DFT results

compound & space group & system & theory & remark & conduction band minimum below the vacuum level [eV] & experimental value \\
\hline
MgZnI4 & P2/m & sheet, 1 layer & HSE06@PBE & - & 3.86 & - \\
rhombohedral CrSiTe$_{3}$ & R$\bar{3}$ & ultrathin sheet, 1 layer & HSE & doubtful: the step to a band edge, which was taken from another method's bands, may not hold here & 4.22 & - \\
orthorhombic Zn$_{4}$MgSeTe$_{4}$(100) surface & Imm2 & 8.7 Å film & GGA-PBEsol & - & 3.52 & - \\
hexagonal YSeH(11$\bar{2}$0) surface & P$\bar{6}$m2 & 7.6 Å film & GGA-PBEsol & - & 3.28 & - \\
rhombohedral BiSb(11$\bar{2}$0) surface & R3m & 11.2 Å film & rSCAN & - & 4.39 & - \\
rhombohedral Sb$_{2}$SeTe$_{2}$ & R3m & ultrathin sheet, 2 layers & DFT-LDA & doubtful & 5.21 & - \\
trigonal ZrCe$_{2}$O$_{6}$(10$\bar{1}$0) surface & P$\bar{3}$m1 & 6.6 Å film & GGA-PBE & - & 3.80 & - \\
rhombohedral ZnSiN$_{2}$(11$\bar{2}$0) surface & R3m & 6.1 Å film & GGA-PBEsol & - & 4.25 & - \\
α-HfNBr & - & ultrathin sheet, 3 layers & PBE+D3(BJ) & - & 3.98 & - \\
monoclinic GaIn$_{3}$Sb$_{4}$(010) surface & Cm & 11.6 Å film & r²SCAN & - & 4.02 & - \\
zinc-blende GaP & F-43m & (110) surface, 13.5 Å film & r²SCAN & - & 4.36 & electron affinity 3.74 eV ((110) face, photoemission ionisation energy less the band gap) \\
TiSi3C4 & P3m1 & (11-20) surface, 6.3 Å film & HSE & - & 3.42 & - \\